Compound & Space group & observed & Method & Remark & Magnetic moment [μ_B/atom] \\
\hline
BeAl2C2 & R-3m & - & r2SCAN & - & 0.0 \\
double perovskite CuSr2TeO6 & - & - & r²SCAN+rVV10 & - & 0.0 \\
rhombohedral LaGdAl$_2$O$_6$ & R32 & - & r2SCAN & - & 0.7 \\
cubic HfAl & Pm$\bar{3}$m & - & r2SCAN & - & 0.0 \\
tetragonal Rb$_2$HgF$_4$ & I4/mmm & - & HSEsol & - & 0.0 \\
Ti2Ru4GaAs & P4/mmm & - & r2SCAN & - & 0.0 \\
orthorhombic Ba$_7$NiIn$_2$ & Imm2 & - & r2SCAN & - & 0.0 \\
hexagonal Ti$_2$CuC & P6$_3$/mmc & - & r2SCAN & - & 0.1 \\
monoclinic RbCr$_3$O$_8$ & C2/m & - & r2SCAN & - & 0.0 \\
Gd2Ru3Os & P63/mmc & - & r2SCAN & - & 2.1 \\
Li2PSe3 & P-31m & - & PBE & - & 0.0 \\
monoclinic Ca$_2$CoOsO$_6$ & P2$_1$/c & saturation moment per atom = 0.177 μB (powder, 5 K, SQUID hysteresis loop to 5 T) & r²SCAN+U & - & 0.1 \\
rhombohedral Pb$_4$NdTe$_5$ & R$\bar{3}$m & - & r²SCAN+rVV10 & 4f moments left out & 0.0 \\
hexagonal SrAg$_2$In$_3$ & P6/mmm & - & r2SCAN & - & 0.0 \\
tetragonal LiAu$_5$O$_8$ & P$\bar{4}$m2 & - & r2SCAN & - & 0.0 \\
Fe3UO6 & R-3 & - & r²SCAN+rVV10 & the magnetic order is undecided & 1.2 \\
monoclinic MgWO$_4$ & C2 & - & PBE & - & 0.0 \\
rhombohedral CrB$_3$S$_6$ & R$\bar{3}$ & - & r2SCAN & - & 0.0 \\
KCdSb & P4/nmm & - & r2SCAN & - & 0.0 \\
orthorhombic BaSrPtH$_6$ & Pcca & - & r2SCAN & - & 0.0 \\
CaCO3 & P-62c & - & HSE06 & - & 0.0 \\
orthorhombic YPdGa & Pnma & - & PBE & - & 0.0 \\
tetragonal ZrTi$_2$O$_6$ & P4$_2$/mnm & - & PBE & - & 0.0 \\
rhombohedral TlPbF$_3$ & R3c & - & r²SCAN+rVV10 & - & 0.0 \\